Computed values

With DFT (r2SCAN), we obtain for B2 CoFe (Pm-3m) (+4.5% biaxial strain in the (110) plane) a theoretical band gap of 0.00 eV. In experiments on unstrained CoFe (phase not stated), the band gap is 0 eV (metallic, no gap). With ωB97X, we obtain for Kr (Im-3m) a theoretical band gap of 12.93 eV. Experiment gives Kr (Fm-3m) a band gap of 11.59 eV. Calculations on Rb2Al2BiAsH2 (Pm) (-2.4% uniaxial strain along [010]) with N12-SX yield a theoretical band gap of 2.05 eV. With DFT-PBEsol, we obtain for vanadium palladium nitride (V$_3$PdN) (Pm-3m) a theoretical band gap of 0.00 eV. With r²SCAN+SOC, we obtain for the Fr-Rb-Au compound Fr$_3$RbAu$_4$ (Pmmm) a theoretical band gap of 0.96 eV. Calculations on Cd4 Hf1 O8 Si1 (P2/m) with DFT-PBEsol yield a theoretical band gap of 1.15 eV. With hybrid DFT (HSE06), we obtain for the Mn-Rh-Pb compound MnRh$_2$Pb$_4$ (P4/mmm) (remark: not the ground state) a theoretical band gap of 0.00 eV. Calculations on C2 Cr1 N2 W3 (P3m1) with DFT (LDA) yield a theoretical band gap of 0.00 eV. With PBEsol+D3, we obtain for Br3 Si1 (R-3) a theoretical band gap of 3.84 eV. With hybrid DFT (HSE06), we obtain for ordered Sr$_{0.5}$Ca$_{0.5}$P$_2$ (C2) (under 1 GPa pressure) a theoretical band gap of 0.00 eV. Calculations on C$_6$H$_{16}$Al$_2$Cl$_4$N$_2$ (P-1) with DFT (LDA) yield a theoretical band gap of 5.20 eV. With DSH, we obtain for magnesium mercury zinc selenide (Mg$_3$HgZn$_4$Se$_8$) (P3m1) ((0001) biaxial strain, ε = -3%) a theoretical band gap of 1.84 eV. Calculations on S1 Se1 W1 (P3m1) ((0001) biaxial strain, ε = +0.75%) with N12-SX yield a theoretical band gap of 0.93 eV. Experiment gives S1 Se1 W1 (R3m) an optical gap of 1.84 eV (film, 1 layer, photoluminescence band centre). Calculations on Cd4 Mg3 S2 Te6 Zn1 (Cm) ([010], [100] shear strain component = +1.5%) with hybrid DFT (HSE06) yield a theoretical band gap of 1.78 eV. Calculations on rubidium rhodium oxide (Rb$_3$RhO$_4$) (I4/mmm) (same cell size and shape as Cs$_3$RhO$_4$) with hybrid DFT (HSE06) yield a theoretical band gap of 1.04 eV. Calculations on As1 Te1 (C2/c) (under 3 GPa pressure) with rev-vdW-DF2 yield a theoretical band gap of 0.00 eV.